Compound & Space group & System & Functional & Cell volume per atom [Å^3/atom] & lab value \\
\hline
CaIn4As2 (calcium indium arsenide) & #12 & - & PBEsol & 24.7 & - \\
intermetallic Sr6Pt2Au & #162 & -1.2% biaxial strain in the (0001) plane & optB88-vdW & 37.6 & - \\
intermetallic HfZr7 & #71 & +2.4% biaxial strain in the (100) plane & r2SCAN & 23.9 & - \\
Nb (columbium) & #223 & - & SCAN+rVV10 & 18.2 & Nb (Im-3m): volume = 18.56 Å³/atom (diffraction) \\